{"formula": "Ga4NP2As", "sg": "Cm", "case": "S at the P position (S_P) (site 2 of 4), substituted fraction x = 1/12", "xc": "r2SCAN+SOC", "remark": "doubtful: it includes the strain energy of another functional's geometry", "substitution energy E_sub [eV]": 0.36}
{"formula": "Sr2MgZn", "sg": "Fm-3m", "case": "(110) surface, 8.4 Å film", "xc": "DFT-PBEsol", "remark": "doubtful", "mean density of states in a window of roughly ±0.2 eV centred on E_F [states/eV per atom]": 1.150}
{"formula": "SnPbS2", "sg": "P-3m1", "case": "(10-10) surface, slab thickness = 11.9 Å", "xc": "HISS", "remark": "doubtful: the cells may differ in a second way, such as a distortion that only some of them made, so their differences needn't come from the stated change", "theoretical energy band gap [eV]": 1.53, "experiment": "bulk SnPbS2 (Pnma): optical gap = 1.05 eV"}
{"formula": "L21 AlRu2Nb", "case": "Au at the Nb position (Au_Nb), substituted fraction x = 1/8", "xc": "DFT (LDA)", "mean density of states in a window of roughly ±0.4 eV centred on E_F [states/eV per atom]": 0.303}
{"formula": "In3Au3Ni4", "sg": "P2/m", "xc": "DFT-HSE06", "mean density of states in a window of roughly ±0.4 eV centred on E_F [states/eV per atom]": 0.397}
{"formula": "Hf2TeSe7", "sg": "Pm", "xc": "DFT-HSE06", "mean density of states in a window of roughly ±0.4 eV centred on E_F [states/eV per atom]": 0.084, "alloy formation enthalpy from the P4/mcc parent compounds HfTe4 and HfSe4 [meV per atom]": 3.758}
{"formula": "La2AgAl7", "sg": "P-4m2", "case": "neutral La-on-Al antisite (site 2 of 5), 40-atom cell, from the pure elements", "xc": "BEEF-vdW", "E_f [eV]": 2.23}
{"formula": "Mg5S3Te2", "sg": "Immm", "xc": "DFT-HSE06", "theoretical energy band gap [eV]": 0.97}
{"formula": "GaCo4Se8", "sg": "I-4m2", "case": "S at the Se position (S_Se) (4-fold site), substituted fraction x = 1/16", "xc": "DFT-r2SCAN", "cell length a [angstrom]": 7.071, "c [angstrom]": 10.02, "⟨d⟩ from the doped site to its 4 NNs [angstrom]": 2.334, "change in cell volume per atom [%]": -1.339}
{"formula": "Zn5Zr4Hf", "sg": "P4/mmm", "xc": "DFT-r2SCAN", "mean atomic volume [Å3/atom]": 18.2}
{"formula": "tetragonal H4NI", "case": "two-dimensional crystal, N = 2 layers", "xc": "rVV10", "ionisation energy [eV]": 6.68}
{"formula": "Mo2Nb2S5Se3", "sg": "P1", "case": "Sb at the Se position (Sb_Se) (site 1 of 3), substituted fraction x = 1/6", "xc": "rVV10", "substitution energy E_sub [eV]": 1.57}
{"formula": "Y2CS", "sg": "P63/mmc", "case": "(11-20) surface, slab thickness = 9.2 Å", "xc": "r2SCAN+rVV10", "EA [eV]": 3.07}
{"formula": "ZrBaO3", "sg": "I4/mcm", "case": "Ca at the Zr position (Ca_Zr), dopant: Ca, 25%", "xc": "r2SCAN+SOC", "net magnetic moment of the simulation cell (spin only) [Bohr magnetons]": 1.984, "maximum site-projected spin moment [Bohr magnetons]": 0.298, "maximum absolute m_orb over all atomic sites [Bohr magnetons]": 0.005}
{"formula": "MgGeF4", "sg": "P1", "case": "two-dimensional crystal, N = 2 layers", "xc": "HSEsol", "ionisation energy [eV]": 7.46}
{"formula": "BaNiCu2", "sg": "R3m", "xc": "MS0", "theoretical energy band gap [eV]": 0.00}
{"formula": "BiZr", "sg": "P213", "xc": "DFT-PBEsol", "B_0 [GPa]": 102}
{"formula": "Sc5CSe4", "sg": "I4/m", "case": "S at the Se position (S_Se), substituted fraction x = 1/12", "xc": "HSE03", "mean density of states in a window of roughly ±0.4 eV centred on E_F [states/eV per atom]": 0.405}
{"formula": "AlInCu2Te4", "sg": "I-42m", "xc": "DFT-PBEsol", "Θ_D (elastic) [K]": 219.2}
{"formula": "Al4Au3Sr2Sb", "sg": "P-4m2", "case": "Zn at the Au position (Zn_Au) (4-fold site), substituted fraction x = 1/12", "xc": "DFT-HSE06", "substitution energy E_sub [eV]": 0.70}
{"formula": "chalcopyrite CuGaTe2", "sg": "I-42d", "case": "As substituting for Cu, 1 in 8", "xc": "DFT-PBEsol", "substitution energy E_sub [eV]": 1.90}
{"formula": "ZrTiS2Se2", "sg": "P2/m", "xc": "HSE06+D3(BJ)", "theoretical minimum direct band gap [eV]": 0.711}
{"formula": "BaZn3Ga", "sg": "I4mm", "xc": "HSE12s", "mean density of states in a window of roughly ±0.4 eV centred on E_F [states/eV per atom]": 0.488}
{"formula": "Al5W", "sg": "P6322", "case": "Pt at the Al position (Pt_Al) (site 3 of 3), substituted fraction x = 1/30", "xc": "DFT-r2SCAN", "substitution energy E_sub [eV]": -1.19}
{"formula": "α-NiMoO4", "sg": "C2/m", "xc": "DFT-HSE06", "cell length a [angstrom]": 9.600, "cell parameter along the b axis [angstrom]": 8.786, "c [angstrom]": 7.629, "β angle of the conventional unit cell [degrees]": 114.0, "experiment": "a = 9.592, b = 8.755, c = 7.655 Å (powder, X-ray diffraction, on the paper's own axes)"}
{"formula": "NiFeCaSi2", "sg": "I-4m2", "case": "(100) surface, slab thickness = 11.6 Å", "xc": "DFT-HSE06", "remark": "doubtful", "work function φ [eV]": 4.01}
{"formula": "ZrMgLi2Se4", "sg": "P2/m", "xc": "DFT-HSE06", "mean atomic volume [Å3/atom]": 20.4}
{"formula": "RbCaSb", "case": "(100) film, about 11 Å thick", "xc": "vdW-DF3-opt2", "EA [eV]": 2.61}
{"formula": "NiBaSi", "sg": "P4/nmm", "xc": "DFT-PBEsol", "mean atomic volume [Å3/atom]": 25.8}
{"formula": "Sr3YRhO6", "sg": "R-3c", "case": "Ca substituting for Y, 1 in 4", "xc": "DFT-PBEsol", "cell length a [angstrom]": 9.682, "c [angstrom]": 11.28, "⟨d⟩ from the doped site to its 6 NNs [angstrom]": 2.314, "change in cell volume per atom [%]": -0.098}
{"formula": "LiInSi2O6", "sg": "C2/c", "case": "(001) surface, 10.1 Å film", "xc": "mBEEF", "EA [eV]": 4.12}
{"formula": "Ag4CuIn", "sg": "P4/mmm", "case": "neutral Ag vacancy (12-fold site), 24-atom cell", "xc": "DFT-PBEsol", "mean density of states in a window of roughly ±0.4 eV centred on E_F [states/eV per atom]": 0.311}